First-principles data

DD-r²SCANH run on BeSi2C3 in P63/mmc, no. 194 finished: calculated energy band gap = 1.90 eV
r2SCAN run on TaCo2Zn in Fm-3m, no. 225 finished: bulk modulus = 194 GPa
r2SCAN run on ScTa2WC4 in P4/mmm, no. 123 finished: ρ = 12.01 g/cc, E_compound − E_competing phases = 116 meV per atom, total DOS at the Fermi energy = 0.30 per eV per atom
r2SCAN run on Ta6N5 in R-3m, no. 166 finished: heat of formation = -1.18 eV per atom
r2SCAN run on LaAl2N3 in Cmc21, no. 36 finished: ε_elec from r2SCAN = 5.68
HSE06 run on ZrTiGe in P4/nmm finished: calculated energy band gap = 0.00 eV
r2SCAN run on Hf7Nb42Ge23 in Pm, no. 6 finished: ρ = 8.98 g/cc, E_compound − E_competing phases = 125 meV per atom, crystal binding energy relative to isolated atoms = 6.03 eV per atom, total DOS at the Fermi energy = 0.72 per eV per atom
r2SCAN run on Mg8TiHg5Zn2 (114) in Pmm2, no. 25 finished: r2SCAN E_ads(H2, molecular) = -0.36 eV
optB86b-vdW run on Y2I2Cl in C2/m, no. 12 finished: calculated energy band gap = 0.43 eV
r²SCAN+U run on Li2Mg3HfW2O12 in R3 finished: magnetic moment = 0.00 Bohr magnetons per atom
a learned potential, on slabs that it relaxed and DFT didn't run on Mg3Nb6O11 in P-3m1 finished: area-weighted surface energy of the Wulff shape (MLIP-relaxed slabs, no DFT relaxation) = 1.96 J m-2, surface area share of the dominant form in the equilibrium morphology (slabs relaxed by ML potential, not DFT) = 32 %, flatness of the Wulff polyhedron based on surface slabs relaxed only with a machine-learned force field = 1.08, elongation of the Wulff polyhedron based on surface slabs relaxed by a machine-learned force field instead of DFT = 1, sphericity of the equilibrium crystal shape from slabs relaxed with a machine-learning potential rather than DFT = 0.93
r²SCAN+rVV10 run on Cs4RbBiNbO3 in Pca21, no. 29 finished: heat of formation = -1.57 eV per atom
r2SCAN run on Cu3Sc2InO6 in P63/mcm, no. 193 finished: bulk modulus = 145 GPa
HSE06 run on tetragonal SrSnO3 in I4/mcm, no. 140 finished: calculated energy band gap = 3.48 eV [observed: SrSnO3 (Pnma): band gap 4.0 eV (approximate value)]
r²SCAN+rVV10 run on Ba6BiAl(BO3)6 in R-3, no. 148 finished: volume per atom = 13.6 Å3/atom
HSE06 run on Na4Al3HSi3O12 in P-43n, no. 218 finished: calculated min. direct gap = 5.65 eV
r2SCAN run on Sr5Si2N6 in C2/m, no. 12 finished: volume per atom = 16.8 Å3/atom
r²SCAN+rVV10 run on Cd4AuAl(BF4)4F12 in P-1, no. 2 finished: volume per atom = 11.8 Å3/atom
r2SCAN run on orthorhombic BeSiN2 (010) in Pna21, no. 33, atoms: as cut finished: E_vac − E_VBM (semilocal DFT) = 6.45 eV, semilocal electron affinity χ = E_vac − E_C = 0.65 eV
r2SCAN run on Ta4Ni48Ge12C in Cmmm, no. 65, no spin finished: volume per atom = 11.3 Å3/atom
r²SCAN+rVV10 run on Ba2N in Fd-3m, no. 227 finished: volume per atom = 33.3 Å3/atom [observed: Ba2N (R-3m): volume 35.03 Å³/atom (293 K, diffraction)]
HSE06 run on ReN2H in R3m, no. 160 finished: calculated min. direct gap = 2.76 eV
r²SCAN+U+rVV10 run on CoAl2O4 in P4122, no. 91 finished: maximum atomic magnetic moment μ_max = 2.58 μB, J_s = 0.00 T, energy change from FM to the most stable non-FM ordering = -2 meV per magnetic atom [observed: CoAl2O4 (spinel, Fd-3m): ordered moment 1.9 μB (for Co, 3 K, neutron powder diffraction)]
r2SCAN run on VW8O25 in P21/m, no. 11 finished: calculated energy band gap = 0.00 eV